Within PBE+D3, rhombohedral ordered InP0.5As0.5 (space group R3m, rhombohedral) is found to have a total energy with respect to the Pca21 structure of -91.24 meV atom⁻¹.
Within TPSS, NiSb2 (space group Pnnm) is found to have an electronic density of states near the Fermi level (within about 0.2 eV) of 0.409 states/eV per atom.
Within PBEsol, ScN (space group P63mc) (on the lattice of InN) is found to have a lowest zone-center optical phonon frequency (negative if imaginary) of 170.2 cm⁻¹, an average high-frequency dielectric constant of 6.556, a n∞ (orientational average) of 2.561 and a ne − no of 0.068. Experiment gives ScN (Fm-3m) an electronic permittivity of 8.3 (film, spectroscopic ellipsometry). Experiment gives unstrained ScN (Fm-3m) a refractive index of 2.46.
hexagonal potassium mercury bismuth antimonide (K2Hg2BiSb) (space group P-6m2, hexagonal) (at 1 GPa) was studied in WC, where its average volume per atom equals 33.2 Å³/atom.
Within PBE+D3(BJ), trigonal iridium disulfide (space group P-3m1, trigonal) is found to have a volumetric mass density of 8.466 g cm⁻³, an average nearest-neighbor distance ⟨dNN⟩ of 2.364 Å, a lattice parameter a of 3.508 Å, a c-axis lattice parameter of 4.717 Å and a S-site bond length averaged over the 3 nearest neighbours of 2.364 Å. Experiment gives IrS2 (Pnma) a density of 8.43 g/cm³ (298 K).
Within GW (G0W0 from PBE), rocksalt cesium chloride is found to have a theoretical direct gap Eg,dir of 7.729 eV. Experiment gives CsCl (Pm-3m) a band gap of 8.3 eV.
Within revPBE, tetragonal titanium tantalum oxide (TiTaO4) (space group I-4m2, tetragonal) (-2% uniaxial deformation along [100]) is found to have an electronic density of states near the Fermi level (within about 0.2 eV) of 0.584 states/eV per atom, an electron spin polarization in an energy window around EF of 87.63 % and a max. atomic spin moment ms of 0.698 Bohr magnetons.
Within LDA, a sheet of GeSb2Te4 (remark: doubtful) is found to have a valence band maximum below the vacuum level of 4.70 eV.
Within PET-OMAD-S (machine-learned potential), orthorhombic hafnium zirconium niobium nitride (HfZr2NbN4) (space group Cmmm, orthorhombic) ((001) biaxial strain, ε = +2.25%) is found to have an E_strained − E_unstrained of 16.41 meV atom⁻¹ and an average in-plane normal stress (+ tensile, − compressive) of 9.869 GPa.
half-Heusler MgCuBi (space group F-43m) (+2.25% biaxial strain in the (110) plane, other dimensions held) was studied in revPBE, where its electronic density of states near the Fermi level (within about 0.2 eV) equals 0.207 states/eV per atom and its Fermi velocity averaged over the Fermi surface equals 7.519 10⁵ m/s.
tetragonal strontium calcium germanide (SrCa6Ge) (space group P4/mmm, tetragonal) (keeping the SrCa6Pb lattice) was studied in LDA (remark: doubtful: the k-mesh, or the interpolation on it, may be too coarse), where its electronic density of states near the Fermi level (within about 0.2 eV) equals 0.822 states/eV per atom.
Within CHGNet 0.3.0 (machine-learned potential), rhombohedral zirconium molybdenum carbide (ZrMoC2) (space group R-3m, rhombohedral) (-1.2% uniaxial deformation along [0001]) is found to have an E_strained − E_unstrained of 0.790 meV atom⁻¹ and a stress along the uniaxial loading direction (positive for tension) of -1.768 GPa.
Within PBEsol, a two-dimensional crystal of SeTeZr (-0.8% in-plane uniaxial strain perpendicular to the shortest lattice vector) is found to have an electronic density of states near the Fermi level (within about 0.2 eV) of 0.286 states/eV per atom, an E_strained − E_unstrained of 0.396 meV atom⁻¹ and a σ2D (uniaxial, tensile positive) of -0.320 N/m.
VFe3P4O16 (space group Pm) was studied in PBE+U, where its formation enthalpy equals -2.42 eV atom⁻¹.
cubic intermetallic Ti6IrAg (space group Pm-3, cubic) was studied in MACE-MPA-0 (machine-learned potential), where its polycrystalline shear modulus in the Voigt-Reuss-Hill approximation equals 25.32 GPa, its E_Hill equals 71.68 GPa, its C11 equals 178.4 GPa, its C12 equals 122.5 GPa and its C44 equals 23.68 GPa.
Within GFN1-xTB (tight binding), rhombohedral CdPb3Se2Te2 (space group R3m, rhombohedral) ([11-20]–[1-100] shear strain: +1.5%) is found to have an E_strained − E_unstrained of 0.551 meV atom⁻¹ and a τ_shear of 0.426 GPa.
monoclinic silver tin vanadium oxide (Ag2SnV3O8) (space group Cc, monoclinic) was studied in PBE+U, where its average volume per atom equals 12.4 Å³/atom.
trigonal hafnium vanadium tantalum silicide (Hf4VTa5Si6) (space group P3, trigonal) was studied in PBE (remark: doubtful: it includes the strain energy of another functional's geometry), where its formation enthalpy equals -0.62 eV atom⁻¹.
Within MACE-MPA-0+D3(BJ) (machine-learned potential), zincblende aluminum nitride (remark: without LO-TO splitting) is found to have a highest-frequency Γ mode without LO–TO splitting of 636 cm⁻¹. Experiment gives AlN (F-43m) a highest zone-centre phonon of 646 cm⁻¹ (film, infrared spectroscopic ellipsometry).
Within MACE-MPA-0 (machine-learned potential), monoclinic tantalum platinum silicide (Ta3PtSi4) (space group Pm, monoclinic) ((001) biaxial strain, ε = +2%) (remark: doubtful: it relaxed to a cell whose proportions differ from the given one's by over 8%) is found to have an average volume per atom of 15.4 Å³/atom.
Within PET-MAD-S 1.6 (machine-learned potential), rhombohedral ordered In0.5Al0.5P0.5Sb0.5 (space group R3m, rhombohedral) is found to have an average volume per atom of 27.2 Å³/atom.
rhombohedral gallium(II) sulfide (space group R-3m, rhombohedral) was studied in PBE+D3(BJ), where its average volume per atom equals 21.8 Å³/atom. Measurements on GaS (P63/mmc) find a volume of 21.57 Å³/atom (diffraction).
Within PBE, trigonal ordered Mg0.5Zn0.5O (space group P3m1, trigonal) (P3m1-ordered, unlike-pair fraction 33%) is found to have an average volume per atom of 12.3 Å³/atom.
PbSrHfSnO6 (space group Pmmm) was studied in vdW-DF-cx, where its theoretical energy band gap equals 3.42 eV.